Calculated properties

With DFT (PBEsol), we obtain for Na₂BiSbO₄ (No. 5) a formation energy of -1.46 eV atom⁻¹.
With r2SCAN+D3(BJ), we obtain for C₉H₃Cl₂NO₂S (No. 15) an average volume per atom of 12.9 Å^3/atom. In the lab, it shows a volume of 13.11 Å³/atom (120 K, diffraction).
With DFT (LDA), we obtain for NiAl2Cu3 (Pmmm) an electronic DOS in a window of about ±0.2 eV centered on the Fermi energy of 0.289 states/eV per atom.
Calculations on Tl₂AgSb (No. 38) (1 GPa) with SevenNet-l3i5 (machine-learned potential) yield an average volume per atom of 29.1 Å^3/atom.
With evGW0@r2SCAN, we obtain for La2Sn2O7 (Fd-3m) (+3% uniaxial strain along [110]) a calculated direct band gap of 4.652 eV. Experimentally, unstrained La2Sn2O7 (pyrochlore, Fd-3m) has a band gap of 4.3 eV.
With non-SCC DFTB+LJ (tight binding), we obtain for C9H5N (P-1) (at 2 GPa) (remark: doubtful) a hole conductivity effective mass (directional harmonic mean) of 6.744 m₀.
Calculations on Mg2Pd2Ga (Immm) with DFT (PBEsol) yield an electronic DOS in a window of about ±0.2 eV centered on the Fermi energy of 0.362 states/eV per atom.
Calculations on Ag₃InSnBi (No. 146) with DFT (r2SCAN) yield a formation energy of 0.12 eV atom⁻¹.
Calculations on PtC₂O₄ (No. 14) with MS-PBEl yield a hole conductivity effective mass (directional harmonic mean) of 1.748 m₀.
With DFT (LDA), we obtain for Ti₂Ir₂CoCuAl₂ (No. 115) (uud state) a total magnetic moment per atom of 0.04 μ_B/atom.
Calculations on FeIr₃ (No. 221) (+0.75% (111) biaxial strain) with MACE-MPA-0 (machine-learned potential) yield an average volume per atom of 14.2 Å^3/atom.
Calculations on CuAl2-type FeGe₂ with r2SCAN-L yield a total magnetic moment per atom of 0.41 μ_B/atom.